{"formula": "AlB2-type NbB2", "sg": "P6/mmm", "xc": "MS2", "DOS within ~0.4 eV of E_F [states/eV per atom]": 0.328}
{"formula": "YCu", "sg": "Pm-3m", "xc": "DFT (PBE)", "DOS within ~0.4 eV of E_F [states/eV per atom]": 0.717, "G_H [GPa]": 36.12, "VRH Young's modulus [GPa]": 92.91, "elastic modulus C11 [GPa]": 118.5, "elastic modulus C12 [GPa]": 49.38, "elastic modulus C44 [GPa]": 37.18, "observed": "C11 = 116 GPa, C12 = 47.7 GPa, C44 = 32.3 GPa (300 K, experiment quoted from Morris et al. 2004)"}
{"formula": "ordered Al0.25In0.75", "sg": "#139", "xc": "DFT (PBEsol)", "DOS within ~0.4 eV of E_F [states/eV per atom]": 0.425, "maximum phonon frequency at Γ (simulation cell) [cm-1]": 153.1}
{"formula": "Ta", "sg": "Im-3m", "xc": "LAK", "DOS within ~0.4 eV of E_F [states/eV per atom]": 1.171}